DFT results

Compound; Symmetry; System; Functional; Remark; Result; experimental value
Ba2GeO4; Pna21; -; HSE06; -; "calculated least direct gap 5.74 eV; calculated band gap with spin-orbit coupling 5.73 eV; density 5.68 g/cm³; energy above competing phases -55 meV/atom"; Ba2GeO4 (orthorhombic, Pnma): density = 5.71 g/cm³
Se8S; C2; -; HSE06; -; calculated band gap 1.70 eV; -
rocksaline MgWN2; -; -; r2SCAN, quasi-harmonic to first order; -; "mean linear thermal expansion at 300 K by r2SCAN 5.3 10⁻⁶/K; mean linear thermal expansion from 300 to 1000 K by r2SCAN 6.9 10⁻⁶/K; mean Grüneisen parameter at 300 K by r2SCAN 1.48; thermal pressure coefficient at 300 K by r2SCAN 4.32 MPa/K; thermal expansion along a at 300 K by r2SCAN 5.0 10⁻⁶/K; thermal expansion along b at 300 K by r2SCAN 5.0 10⁻⁶/K"; -
CsHf2PTe2; P-3m1; compare: mixture; BEEF-vdW against the same mixture relaxed again; -; energy in BEEF-vdW above the mixture of its competing phases 78 meV per atom; -
CdZrO3; R-3; -; HSE06; -; formation energy -2.56 eV/atom; -
CaAl2O4; P21/c; no spin; r2SCAN; -; volume 12.5 Å³/atom; CaAl2O4 (P21/c): volume = 12.76 Å³/atom (diffraction)
LiAl2TaW2N6; C2221; (001) surface; r2SCAN; -; surface energy 2.72 J/m2; -
PdO2; Pnnm; -; r2SCAN+rVV10; -; bulk modulus 96 GPa; -
FeB-type LaSi; -; -; r2SCAN+rVV10; -; formation energy -0.82 eV/atom; formation enthalpy = -130 kJ/mol (298 K)
HgV2O6; C2/m; -; r2SCAN+U; -; bulk modulus 33 GPa; -
MgTi4S8; F-43m; (100) surface plane; r2SCAN; -; work function 5.04 eV; -
Zn2TeS; Cm; (010) surface; r2SCAN; -; surface energy 0.33 J/m2; -
Re4OsC2; P63/mmc; -; r2SCAN; -; bulk modulus 422 GPa; -
Pb3Hf2O10; Pca21; -; r2SCAN; -; net magnetic moment 0.00 μB/atom; -
Ni2ZrSb; Fm-3m; -; r2SCAN; -; volume 15.4 Å³/atom; -
Mn3Co2As5; P63/mmc; -; r2SCAN; -; calculated band gap 0.00 eV; -
Cr8TiSn7As8O48; C2; -; r2SCAN+U; -; density 5.97 g/cm³; -
BaSr2La2ThTe6; P-4m2; -; r2SCAN+rVV10; -; "shear modulus 25 GPa; Young's modulus 65 GPa"; -
PbPdO2; Imma; (011) surface plane; r2SCAN; on the PdO side of (011), with the saddle 0.18 eV below the gas; barrier to splitting gaseous H2 in r2SCAN 0 eV; -
LiSi2N3; Pbcn; -; r2SCAN; -; calculated band gap 5.56 eV; LiSi2N3 (Cmc21): optical gap = 6.4 eV (the energy of exciton creation, at an unstated temperature, by diffuse reflectance)
L12 VRh3; -; (111) surface plane; r2SCAN; -; work function 5.05 eV; -
Be2WMoN4; Pmn21; (111) surface plane; r2SCAN; may be polar; surface energy 2.67 J/m2; -
CsCa2NH2; P-3m1; -; G0W0 with spin-orbit coupling; -; calculated band gap 1.85 eV; -
Hf5BSb3; P63/mcm; (21-30) surface; r2SCAN; -; surface energy 1.23 J/m2; -
ZrNbFe3Rh; R3m; (02-21) surface; r2SCAN; -; surface energy 2.33 J/m2; -
Y8HfN11; Cmm2; -; r2SCAN; -; formation energy -1.69 eV/atom; -
Ti3O4; Pm-3m; (110) surface plane; r2SCAN+rVV10; -; work function 2.49 eV; -
Sc3Zr2ZnSb3; P63/mcm; -; r2SCAN+rVV10; -; mean energy of a set of vacancies 1.53 eV; -
V5Ni2Ru; P4/mmm; -; r2SCAN; -; mean energy of a set of vacancies 1.99 eV; -
Pt2Hf8N7; R3m; -; r2SCAN; -; calculated band gap 0.00 eV; -
Sc2SnSe4; Pnma; -; r2SCAN+rVV10; -; net magnetic moment 0.00 μB/atom; -
RbZnGaSb2O8; P42/m; -; HSE06; -; calculated band gap 3.45 eV; -